Calculated properties

In the lab, unstrained CoPd (phase not stated) shows a saturation moment per atom of 1.16 μB. PBEsol predicts that CoPd (space group No. 156) (uniaxial strain ε = +1.5% along [1-100]) has a net magnetization of 1.1 μB/atom.
PBE+U gives KCuNiO2 (space group No. 63) an enthalpy of formation of -0.9 eV per atom.
PBE gives BiAlO3 (space group No. 160) (at 2.5 GPa) a calculated band-gap energy of 2.5 eV.
LDA predicts that VSn2S6 (space group P-3m1) (remark: doubtful: it includes the strain energy of another functional's geometry) has an enthalpy of formation of -0.6 eV per atom.
PBE+D3(BJ) predicts that Ge9Si (space group I-4m2) has an elastic modulus C44 of 60.66 GPa.
r2SCAN predicts that CrNbS4 (space group No. 65) (ferromagnetic configuration) has a net magnetization of 0.5 μB/atom.
PBE predicts that Zr3Ti2N5 (space group C2/m) (-4.5% biaxial strain in the (100) plane) has a unit-cell edge length a of 10.03 Å, a cell length b of 4.284 Å, a length of lattice vector c of 6.743 Å, a ρ of 6.942 g cm⁻³, an average nearest-neighbor distance ⟨d_NN⟩ of 2.115 Å and a smallest first-neighbour distance of zirconium of 2.142 Å.
vdW-DF predicts that CuAu-ordered GaAlN2 (under biaxial strain of +2% in the (001) plane) has a lowest ω_opt(Γ) (< 0 if imaginary) of 250.5 cm^-1.
PET-MAD-S 1.6 (machine-learned potential) gives CdHgSeTe (space group No. 160) an atomic volume of 32 Å³/atom.
MACE-MPA-0 (machine-learned potential) gives Ir6GeSi2 (space group No. 189) (remark: without LO-TO splitting) a maximum zone-center phonon frequency (no LO-TO splitting) of 425 cm^-1.
PBE predicts that Ni2PI (space group Cm) (+2.4% biaxial strain in the (001) plane) has an atomic volume of 19 Å³/atom.
PBE gives In3PNSb (space group No. 44) an enthalpy of formation of 0.1 eV per atom.
PBE gives Ti5SnC6 (space group No. 12) an atomic volume of 11 Å³/atom.
In experiments on ZnSe (F-43m), the volume is 22.55 Å³/atom (diffraction). SevenNet-0 (machine-learned potential) predicts that zinc-blende ZnSe (space group No. 216) has an atomic volume of 24 Å³/atom.
PBEsol gives Ba2ZrSnO6 (space group No. 123) an atomic volume of 14 Å³/atom.
r2SCAN predicts that CsCl-type CoSi (space group Pm-3m) has a net magnetization of 0.5 μB/atom.